First-principles data

PET-MAD-S 1.6 (machine-learned potential) predicts that fluorite cadmium fluoride has a V/N of 13 Å³ per atom. In the lab, it shows a volume of 13.03 Å³/atom (diffraction).
WC predicts that hexagonal zinc sulfide (ε_[1$\bar{1}$00] = -1.5%, uniaxial) has a V/N of 19 Å³ per atom. Measurements on unstrained ZnS (P63mc) find a volume of 19.81 Å³/atom (diffraction).
hybrid DFT (HSE06) predicts that TlAlSb$_{2}$ in I$\bar{4}$2d has a V/N of 33 Å³ per atom.
DFT (r2SCAN) gives Ca$_{4}$N$_{2}$BrI in R$\bar{3}$m a V/N of 22 Å³ per atom.